Simulation summary

band alignment (HSE06, as a correction to r2SCAN+rVV10) predicts that the (112̄0) surface plane of O₈ReScW (P3m1, #156) has a lower of the HSE06 electron and hole injection barriers from GaAs of -0.45 eV, a HSE06 CBO vs. GaAs at the lowest-energy facet of -0.45 eV and a HSE06 valence band offset (hole barrier) from GaAs at the most stable surface of 3.58 eV.

r²SCAN predicts that B₂Ni₂Sr (I4/mmm, #139) has a mass density of 5.47 g/cm³, a cohesive energy (E_coh) of 4.94 eV per atom and a density of states at the Fermi level of 0.58 per eV per atom.

r2SCAN+rVV10 predicts that BHf₃Sn (Pm3̄m, #221) has a net spin moment of 0.0 μB/atom.

r2SCAN+rVV10 predicts that Cs₂Mg₂O₁₂S₃ (P2₁3, #198) has a formation enthalpy of -2.2 eV per atom.

HSE06+D3 gives S₂SbTeTl₃ (P2₁2₁2₁, #19) a computed Eg^dir of 1.51 eV, a mass density of 7.68 g/cm³ and an energy relative to competing phases of 34 meV/atom.

GGA-PBEsol gives B₃IrS₃ (Cmc2₁, #36) a cell volume per atom of 12 Å^3/atom.

r²SCAN predicts that Ba₃O₄Ra (I4̄3m, #217) has a static relative permittivity εr screening a point charge of 67.6.

r2SCAN+rVV10 predicts that Al₂BeSe₄ (I4̄, #82) has a computed band gap Eg of 2.8 eV.

GGA-PBE predicts that NiTh (Pnma, #62) has a cell volume per atom of 22 Å^3/atom. As measured, it has a volume of 21.84 Å³/atom (diffraction).

r²SCAN predicts that B₂Ir₂Na (I4/mmm, #139) has a mass density of 9.12 g/cm³, an energy relative to competing phases of -46 meV/atom, a cohesive energy (E_coh) of 5.85 eV per atom and a density of states at the Fermi level of 0.25 per eV per atom.

r²SCAN gives O₄PaSm (P4/mmm, #123) (remark: 4f moments left out) a net spin moment of 0.0 μB/atom.

r2SCAN+rVV10 gives AlBiKPd₂ (I4/mmm, #139) a formation enthalpy of -0.6 eV per atom.

r²SCAN gives O₁₆Pt₇Te (C2/m, #12) a formation enthalpy of -0.6 eV per atom.

r²SCAN predicts that 2H-CuScO2 (P63/mmc) has a mass density of 4.59 g/cm³, an energy relative to competing phases of 12 meV/atom and a cohesive energy (E_coh) of 5.99 eV per atom.

the study of a defect (r2SCAN, against HSE06's band edges) predicts that O-site F in Al₂Na₂O₁₀Si₃ (P1̄, #2) has a ΔEf of the defect at midgap under optimal growth conditions for its formation of -0.07 eV.

r²SCAN gives BaSrPdAg (Pmmn) a computed band gap Eg of 0.0 eV.

r²SCAN gives As₂O₁₃Pb₈ (C2/m, #12) a formation enthalpy of -1.4 eV per atom.

HSE (33% exact exchange) defect energies in mass action gives GaAs, doped with 10^19.7 cm⁻³ Be, grown at 900 °C with anion share 0.7 and 10^−1 bar of hydrogen, annealed at 400 °C a log10 hole carrier concentration (cm-3) of 19.70 and a solute supersaturation Δμ of -0.105 eV.

HSE06 multiphonon capture (equal parabolas, linear coupling) plus radiative capture gives the Mg impurity in Al₈Ga₂₈N₃₆ a log₁₀ of the hole capture rate constant of -4.20 cm³/s.

r2SCAN+rVV10 gives Ga₄KPt₄ (I4/m, #87) a cell volume per atom of 20 Å^3/atom.

HSE gives wurtzite zinc(II) oxide a computed band gap Eg of 2.5 eV. In experiments on it, the band gap is 3.4 eV (298 K).

r2SCAN predicts that NbN on 1.8 nm HfO2 and 1 nm SiO2, cap plane with 1 Mg, oxygen plane with 2 N, second plane with 2 vacant has a threshold voltage of -0.00669 V, a decimal logarithm of the gate-oxide leakage current density of -4.31 A/cm² and an effective work function of the gate electrode (Φm,eff) of 4.21 eV.

HSE gives behierite (tantalum borate) a computed Eg^dir of 5.29 eV.

r²SCAN predicts that LaTaO4 (I41/a) has a net spin moment of 0.0 μB/atom.